DFT results

hybrid DFT (HSE06) gives HgPb2O2I2 [C2/m, No. 12] a calculated smallest direct gap of 2.861 eV.
WC gives GaAlZn4La6 [I4/mmm, No. 139] a density of states within about 0.4 eV of the Fermi level of 0.932 states/eV per atom.
DFT-PBEsol gives AlZn2LiO4 [I-42m, No. 121] a hole mass (harmonic mean over directions) of 0.967 m_e, a shear modulus (Hill average) of 47.02 GPa, a Young's modulus (Hill average) of 124.9 GPa, an elastic constant C11 of 151.4 GPa and an elastic constant C12 of 96.86 GPa.
DFT (LDA) gives rock-salt SbAl a volume of 22.6 Å³/atom. In experiments on SbAl (F-43m), the volume is 28.86 Å³/atom (diffraction).
DFT (r2SCAN) predicts that Cd3HgS2Se2 [Pmm2, No. 25] has a volume of 27.2 Å³/atom.
PET-OMat-S (machine-learned potential) predicts that FeIr3 [P63/mmc] (remark: not the ground state) has a highest zone-centre vibration of the computed cell of 214.3 cm⁻¹.
DFT-PBEsol gives ZnMg5S3Se3 [R3, No. 146] (remark: without LO-TO splitting) a highest zone-center phonon of 335 cm-1.
DFT (r2SCAN) predicts that C54-TiSi2 (+1.6% (100) biaxial strain) has a longest distance from Ti to its first shell of neighbours of 2.829 Å and a strain normal to the (100) plane of -0.492 %.
DFT (r2SCAN) gives Mg5Cd2S7 [R3m, No. 160] an elastic Debye temperature of 306.0 K.
PET-OMAD-S (machine-learned potential) gives RhBa2 [P-3m1, No. 164] a lowest optical phonon at the zone centre (negative if imaginary) of 55.98 cm⁻¹.
PBEsol+SOC gives TiNbCo6 [P4/mmm] a magnetic moment of 0.69 μB/atom.
SevenNet-0 (machine-learned potential) gives Ni6ZnTi [Cmmm, No. 65] a formation energy of -0.31 eV/atom.